revPBE run on CdSnSe2 (P-4m2), on the lattice of CdZnSe2 (remark: doubtful) finished: DOS within ~0.2 eV of EF = 0.148 states/eV per atom
PBE run on beta-CoAl, +2.25% uniaxial strain along [110], other dimensions held (remark: without LO-TO splitting) finished: top zone-centre optical mode = 333 cm^-1
PET-OMAD-S (machine-learned potential) run on Cd2AuSn (F-43m) finished: lowest zone-center optical phonon frequency (negative if imaginary) = 52.95 cm^-1
HSE06@PBE run on CdZnSSe (P3m1) finished: computed energy band gap = 2.19 eV; vs measured: Cd0.5Zn0.5S0.5Se0.5 (wurtzite, P63mc): band gap 2.43 eV (film, 300 K, optical transmission)
PBEsol run on α-Ti (P6₃/mmc, hexagonal) finished: a-axis lattice constant = 2.902 Å, unit-cell parameter c = 4.586 Å, mass per unit volume = 4.752 g/cm³, mean NN distance = 2.840 Å, mean Ti–neighbor distance (12 nearest neighbors) = 2.871 Å; vs measured: a = 2.95, c = 4.683 Å (293 K), density 4.5 g/cm³ (wire)
PBE0@PBE run on SrGaGeH (P3m1, trigonal) finished: computed min. direct gap = 1.830 eV
r²SCAN run on TiTaAl2 (P4/mmm) finished: average volume per atom = 16.3 Å³/atom
PET-OMAD-S (machine-learned potential) run on B1 NbC, at 2 GPa finished: vL (polycrystal) = 7.572 km s⁻¹, polycrystalline transverse sound velocity = 4.152 km s⁻¹, Debye temperature from elastic constants = 620.6 K; vs measured: NbC (NaCl type, Fm-3m) at ambient pressure: Debye temperature 637 K (298 K, diffraction, X-ray Debye-Waller factors)
PBE0 run on wurtzite InN, +2.4% biaxial strain in the (0001) plane, other dimensions held (remark: doubtful: the step to a band edge, which was taken from another method's bands, may not hold here) finished: computed energy band gap = 1.18 eV; vs measured: unstrained InN (P63mc): band gap 0.7 eV (approximate)
PBEsol run on Ga-I, at 10 GPa finished: DOS within ~0.2 eV of EF = 0.159 states/eV per atom, mean Fermi speed = 8.814 10⁵ m/s, free-carrier plasma energy averaged over all directions = 6.021 eV, ⟨ρλ⟩ (orientational average) = 17.34 10⁻¹⁶ Ω m²
PBEsol run on hcp Re (P6₃/mmc, hexagonal), at 5 GPa finished: electron-phonon resistivity at 300 K = 11.6 micro-ohm cm; vs measured: Re (hexagonal, P63/mmc) at ambient pressure: resistivity 19.3 μΩ cm (298 K)
PBE run on B₄SbP₃ (P-43m, cubic) finished: ΔH_mix relative to BP (F-43m) and BSb (F-43m) = 119.4 meV/atom
PBEsol run on ε-ZrH₂ (I4/mmm, tetragonal) (remark: doubtful) finished: GH = 33.38 GPa, Voigt-Reuss-Hill Poisson ratio ν_VRH = 0.390, vL (polycrystal) = 5.668 km s⁻¹, polycrystalline transverse sound velocity = 2.403 km s⁻¹, Debye temperature from elastic constants = 389.9 K
PET-OMAD-S (machine-learned potential) run on Sn2SbAs (P4/mmm) finished: average volume per atom = 25.8 Å³/atom
PBEsol run on TaInN₂ (P3m1, trigonal) finished: formation energy = -0.39 eV/atom
PBE run on LiPd (P-6m2, hexagonal) finished: average volume per atom = 14.2 Å³/atom; vs measured: volume 13.70 Å³/atom (diffraction)